1. InSb2Se4Br (space group C2/m), at the r2SCAN+rVV10 geometry: PBE0 computed bandgap energy 2.18 eV [observed: band gap = 1.35 eV (UV-vis diffuse reflectance)]
2. BaLa2In2Se7 (space group Pbam), at the r2SCAN+rVV10 geometry: HISS computed bandgap energy 1.86 eV
3. strontium azide (space group Fddd): revPBE computed bandgap energy 3.71 eV
4. mercuric chloride (space group Pnma): PBEsol (remark: it relaxed far from the starting structure) computed bandgap energy 2.74 eV [observed: band gap = 4.4 eV]
5. manganese germanium diarsenide (space group I-42d), using the r²SCAN-relaxed structure: G0W0@HSE06 with spin-orbit coupling computed bandgap energy 1.72 eV
6. β-silver iodide (space group P63mc): HSE06 computed bandgap energy 2.54 eV [observed: band gap = 2.8 eV (wurtzite, 300 K)]
7. rock-salt NaCl (space group Fm-3m), on the r2SCAN structure: QSGW computed bandgap energy 9.78 eV [observed: band gap = 9.1 eV]
8. alpha-magnesium antimonide, at the r2SCAN+rVV10 geometry: G0W0@r2SCAN, plus r2SCAN's shift by spin-orbit coupling computed bandgap energy 0.84 eV [observed: band gap = 0.82 eV (hexagonal)]